With PBEsol, we obtain for a neutral $\mathrm{H_{i}}$ center in rhombohedral ordered Ta$_{0.5}$Nb$_{0.5}$C (R$\bar{3}$m, No. 166) (vs. pure elements, 28 atoms/cell) a defect formation energy of 1.64 eV.
Calculations on SnHf3O8 (P3m1) with PBE yield a volume of 29.8 A^3/atom.
Calculations on a neutral $\mathrm{N_{P}}$ center (site 2 of 3) in monoclinic AlB$_{5}$N$_{3}$P$_{3}$ (Cm, No. 8) (vs. pure elements, 36 atoms/cell) with PBEsol+D3 (remark: doubtful: it includes the strain energy of another functional's geometry) yield a defect formation energy of -1.72 eV.
With HSE06, we obtain for a neutral Sn vacancy (site 2 of 3) in Sn3ZnO4 (P-1) (32-atom cell) a calculated largest gap near E$_{F}$ of 1.550 eV and a calculated highest occupied to lowest unoccupied eigenvalue gap of 0.069 eV.
Calculations on a neutral Li vacancy in LiC (Immm) (under -1.2% of biaxial strain in the (001) plane, 32-atom cell) with PBE yield a total spin magnetic moment of the cell of 0.982 Bohr magnetons and a maximum atom-resolved spin moment of 0.059 Bohr magnetons.
Calculations on cubic ordered CsMg$_{0.5}$Zn$_{0.5}$F$_{3}$ (Fm$\bar{3}$m, No. 225) with r2SCAN yield an electron effective mass of 0.51 m₀.
Calculations on a neutral P vacancy in CaCuP (P63/mmc) (24-atom cell) with PBEsol yield a density of states within about 0.4 eV of the Fermi energy of 0.334 states/eV per atom.
In experiments on VC (Fm-3m), a = 4.159 Å (B1 (NaCl), MC_x). With PBEsol, we obtain for rocksalt vanadium(IV) carbide (Fm$\bar{3}$m, No. 225) an a-axis length of 4.118 Å.
With HSE06, we obtain for rhombohedral ordered ZnS$_{0.5}$Se$_{0.5}$ (R3m, No. 160) a calculated min. direct gap of 2.709 eV.
Calculations on a (11$\bar{2}$0) slab of hexagonal AgIn (P$\bar{6}$m2, No. 187) (7.9 Å thin film) with vdW-DF-cx yield a density of states within about 0.2 eV of the Fermi energy of 0.327 states/eV per atom.
With PBEsol, we obtain for a (11$\bar{2}$0) slab of trigonal ordered In$_{0.5}$Ga$_{0.5}$P (P3m1, No. 156) (8.0 Å thin film) a valence band maximum below the vacuum level of 5.43 eV.
Calculations on cubic lead nickel tungstate (Pb$_{2}$NiWO$_{6}$) (Fm$\bar{3}$m, No. 225) with WC yield a net magnetization of 0.20 μ_B/atom.
With PBE, we obtain for monoclinic RuCoIrNiSi$_{8}$ (P2/m, No. 10) (remark: doubtful: the cell and its end members may not have kept one structure) a RuCo$_{2}$NiSi$_{8}$–RuIr$_{2}$NiSi$_{8}$ mixing energy (P2/m endmembers as reference) of -4.403 meV/atom.
Calculations on the (110) surface of rock-salt YN (Fm-3m) (5.2 Å film) with PBE yield a nearest-neighbor distance averaged over all atoms of 2.374 Å, a slab thickness between the outermost nuclei of 3.288 Å and a minimum atomic pair distance r$_{min}$ of 2.360 Å.
With PBEsol, we obtain for a neutral $\mathrm{v_{Ti}}$ center in trigonal HfZrTiN$_{3}$ (P3m1, No. 156) (vs. pure elements, 24 atoms/cell) a defect formation energy of 3.59 eV.
In experiments on AlP (F-43m), the band gap is 2.45 eV (300 K, indirect). With PBE+D3(BJ), we obtain for cubic aluminum monophosphide a calculated VBM–CBM gap of 1.57 eV.
Experiment gives GaAs (cubic, F-43m) an electron affinity of 4.07 eV. With PBE+D3(BJ), we obtain for the (10-10) surface of wurtzite GaAs (P63mc) (13.8 Å film) an electron affinity χ of 4.04 eV.
Calculations on a (11$\bar{2}$0) slab of hexagonal NiAg (P$\bar{6}$m2, No. 187) (6.7 Å thin film) with r2SCAN yield a nearest-neighbor distance averaged over all atoms of 2.473 Å, a slab thickness between the outermost nuclei of 5.749 Å and a minimum atomic pair distance r$_{min}$ of 2.285 Å.
With PBE, we obtain for a (100) slab of monoclinic Ti$_{5}$C$_{2}$N$_{3}$ (C2/m, No. 12) (13.1 Å thin film) a nearest-neighbor distance averaged over all atoms of 2.047 Å, a slab thickness between the outermost nuclei of 11.99 Å and a minimum atomic pair distance r$_{min}$ of 1.916 Å.
Calculations on a neutral Sb interstitial in marcasite-type RuSb2 (Pnnm) (24-atom cell, Sb-rich) with PET-OMAD-S (machine-learned potential) yield a defect formation energy of 4.59 eV.
With HSE06@PBE, we obtain for a (10$\bar{1}$0) slab of 2H-carborundum (H-terminated 10.7 Å slab) an electron affinity χ of 1.83 eV.
With PBEsol+D3(BJ), we obtain for a (100) slab of tetragonal CdZn$_{2}$S$_{2}$Se (I$\bar{4}$m2, No. 119) (5.9 Å thin film) a valence band maximum below the vacuum level of 5.72 eV.
Calculations on rhombohedral ordered AlP$_{0.2}$As$_{0.8}$ (R3m, No. 160) with PBE yield an a-axis length of 4.023 Å and a lattice parameter c of 49.23 Å.
Calculations on monoclinic In$_{5}$GaSe$_{4}$S$_{2}$ (Cm, No. 8) with rev-vdW-DF2 yield a calculated min. direct gap of 0.302 eV.
Calculations on the (110) surface of TiWAgCu2 (I4mm) (5.7 Å film) with r2SCAN yield a density of states within about 0.2 eV of the Fermi energy of 1.160 states/eV per atom.
With PBE, we obtain for a $\mathrm{B_{C}}$ center (site 7 of 8) in rhombohedral ordered Sn$_{0.125}$Si$_{0.875}$C (R3m, No. 160) (x_B = 3.12%) (remark: doubtful) a total spin magnetic moment of the cell of 0.249 Bohr magnetons and a maximum atom-resolved spin moment of 0.035 Bohr magnetons.
With PBE, we obtain for monoclinic NbWHfTiO$_{8}$ (Pm, No. 6) (remark: doubtful: it includes the strain energy of another functional's geometry) an E$_{form}$ of -2.65 eV atom⁻¹.
Calculations on a neutral $\mathrm{v_{Hf}}$ center in a sheet of Hf$_{2}$ZrS$_{6}$ (simulation box of 36 atoms) with HSEsol (remark: doubtful: the cell's symmetry or starting geometry may have kept it from a lower structure) yield a workfunction of 6.71 eV.
Calculations on monoclinic ordered Sn$_{0.125}$Ge$_{0.125}$Si$_{0.75}$C (Cm, No. 8) with PBE+D3 (remark: doubtful: it includes the strain energy of another functional's geometry) yield a SnSi$_{3}$C$_{4}$–GeSi$_{3}$C$_{4}$ mixing energy (R3m endmembers as reference) of 1.262 meV/atom.
Experimentally, CoFe (Pm-3m) has a volume of 11.66 Å³/atom (diffraction). Calculations on orthorhombic CoFe (Amm2, No. 38) with PBE yield a volume of 11.4 A^3/atom.
Calculations on a (11$\bar{2}$0) slab of trigonal TiCrSb$_{2}$ (P$\bar{3}$m1, No. 164) (4.0 Å thin film) with r2SCAN (remark: doubtful: it includes the strain energy of another functional's geometry) yield a surface energy σ of 0.93 J/m^2.
With r2SCAN, we obtain for monoclinic ordered Mg$_{0.5}$Zn$_{0.5}$VF$_{5}$ (C2, No. 5) a net magnetization of 0.29 μ_B/atom.